With r2SCAN, we obtain for Sn₅PbSe₆ in C2/m, monoclinic (remark: without LO-TO splitting) a highest Γ-point phonon frequency of 144 1/cm.
With PBEsol, we obtain for kesterite copper zinc tin selenide (-1% biaxial strain in the (001) plane) (remark: without LO-TO splitting) a highest Γ-point phonon frequency of 225 1/cm. In experiments on unstrained Cu2ZnSnSe4 (I-4), the highest zone-centre phonon is 236 cm⁻¹ (powder, Raman).